| Crystal | Symmetry | System | Functional | Remark | Result | expt. |
|---|---|---|---|---|---|---|
| TaMo | Cmmm | - | DFT (PBE) | - | ρ 13.60 g cm⁻³; mean NN distance 2.762 Å; lattice parameter a 3.233 Å; cell parameter along the b axis 4.668 Å; c-axis length 4.480 Å; ⟨d⟩ from the Ta site to its 8 NNs 2.801 Å | - |
| CoPd3 | Pm-3m | - | DFT (PBE) | - | spin polarisation near the Fermi level -68.79 %; GH 65.27 GPa; polycrystalline Young's modulus (Hill) 173.7 GPa; second-order elastic constant C11 222.0 GPa; second-order elastic constant C12 145.6 GPa; second-order elastic constant C44 93.45 GPa | - |
| ZrCoSb | F-43m | on the lattice of ZrCoBi | r2SCAN meta-GGA | without LO-TO splitting | highest Γ-point phonon frequency 209 cm^-1 | - |
| ZnSiN2 | P3m1 | at 6 GPa | HSE06 hybrid DFT | - | computed minimum direct band gap 2.025 eV | - |
| BaHfN2 | R3m | - | DFT (PBE) | - | computed minimum direct band gap 2.309 eV | BaHfN2 (P4/nmm): smallest direct gap 2.18 eV (298 K, diffuse reflectance) |
| Ba3ZrTi2O9 | P4/mmm | -1.2% biaxial strain in the (001) plane | DFT (PBEsol) | - | lattice parameter a 4.011 Å; c-axis length 12.17 Å; ρ 6.301 g cm⁻³; mean NN distance 2.150 Å; shortest center-to-vertex distance in the Ti coordination polyhedron 1.952 Å; maximum first-shell Ti–neighbour separation r_max 2.005 Å | - |
| HfZr2TiN4 | Pmm2 | +2% uniaxial strain along [100] | DFT (PBE) | - | mean density of states in a window of roughly ±0.2 eV centred on EF 0.290 states/eV per atom; strain energy per atom 5.658 meV/atom; uniaxial normal stress (compression negative) 7.970 GPa | - |
| Si3As3N | P6_3/m | +1.5% biaxial strain in the (0001) plane | DFT (PBE) | - | computed electronic band gap 0.17 eV | - |
| Ge3Si5 | Cmm2 | at 4 GPa | CHGNet 0.3.0 (machine-learned potential) | - | average volume per atom 20.7 Å3/atom | - |
| Sr2HfTiO6 | Pmm2 | - | DFT (PBEsol) | - | E_form -3.36 eV/atom | - |
| WMo2N3 | P-3m1 | - | PW91 | - | mean density of states in a window of roughly ±0.4 eV centred on EF 0.460 states/eV per atom | - |
| chalcopyrite MgSiN2 | I-42d | -2.4% biaxial strain in the (001) plane | HSE06@PBE | - | computed electronic band gap 4.75 eV | unstrained MgSiN2 (Pna21): band gap 5.6 eV (X-ray emission and absorption) |
| Fe5Ni3 | Cmmm | - | DFT-LDA | doubtful | average volume per atom 10.1 Å3/atom | - |
| Ti2CSn MAX phase | - | - | DFT (PBE) | doubtful: the k-mesh, or the interpolation on it, may be too coarse | mean density of states in a window of roughly ±0.2 eV centred on EF 0.484 states/eV per atom | - |
| Ti5CN4 | R-3m | - | PET-OMAD-S (machine-learned potential) | - | average volume per atom 9.4 Å3/atom | - |
| GeTiO4 | P-42_1m | -0.8% biaxial strain in the (001) plane | DFT (PBE) | - | electron band mass 1.46 m_0 | - |